Computed values

When ZnGeN2 (Pna21) is measured, the band gap is 3.2 eV. When orthorhombic zinc germanium nitride in Pna21, no. 33 (at the r2SCAN geometry) is calculated with r2SCAN with independent particles and HSE06's gap, where absorption reaches 1 per μm, the theoretical optical gap is 3.31 eV.

In experiments on LaRhO3 (Pnma), a = 5.7, b = 7.897, c = 5.524 Å (294 K, diffraction, on the paper's own axes). We ran LDA on lanthanum rhodate in Pnma, no. 62 and found that its lattice constant a is 5.708 Å, its lattice constant b is 7.771 Å and its lattice constant c is 5.383 Å.

Measurements on Na2Ta4O11 (R-3c) find a volume of 11.99 Å³/atom (diffraction). We ran HSE06+D3 on natrotantite (Na2Ta4O11) and found that its volume is 12 Å³/atom.

Measurements on CsSnCl3 (Pm-3m) find an optical gap of 2.83 eV (at room temperature, by diffuse reflectance, on a powder). When cubic cesium tin chloride (after r2SCAN+rVV10 structural relaxation) is calculated with PBE0, the theoretical band gap is 1.6 eV.

When GeO2 (P42/mnm) is measured, the volume is 9.21 Å³/atom (diffraction). We ran AFQMC on rutile germanium dioxide (at the r2SCAN geometry) (remark: in a supercell of 12 atoms, carried to the infinite crystal by the RPA) and found that its volume is 9 Å³/atom.

Experimentally, Mg10Si3O14(OH)4 (superhydrous B, Pnnm) has a shear modulus of 96.99 GPa (Hill average of single-crystal elastic constants) and a Poisson's ratio of 0.24 (Hill average of single-crystal elastic constants). When Mg10Si3O14(OH)4 in Pnn2, no. 34 is calculated with r2SCAN+rVV10, the isotropic shear modulus is 102 GPa, the isotropic Young's modulus is 250 GPa, the isotropic Poisson's ratio is 0.231, the elastic constant C11 is 288 GPa, the elastic constant C12 is 72.0 GPa and the elastic constant C13 is 96.7 GPa.

We ran revPBE on Sr2YbNbO6 in P21/c, no. 14 and found that its spin moment of Yb is 0.83 μB.

In the lab, CaMg(CO3)2 (R-3) shows a formation enthalpy of -2328 kJ/mol (dolomite, 298 K). When dolomite (calcium magnesium carbonate) is calculated with MS2, the formation energy is -2.2 eV/atom.

When garnet-type Co3Al2Si3O12 is calculated with r2SCAN+D4, the theoretical least direct gap is 2.31 eV.

In experiments on Mo3Si (Pm-3n), the volume is 14.64 Å³/atom (diffraction). We ran revTPSS on A15 trimolybdenum silicide and found that its volume is 14 Å³/atom.

Measurements on AgIO3 (Pca21) find a band gap of 3.4 eV (approximate value). We ran r2SCAN0 on silver iodate in Pca21, no. 29 (after r2SCAN+rVV10 structural relaxation) and found that its theoretical least direct gap is 4.93 eV.

When scheelite-type barium molybdate in I41/a, no. 88 is calculated with revPBE, the highest phonon at Γ with LO-TO splitting is 870 cm⁻¹.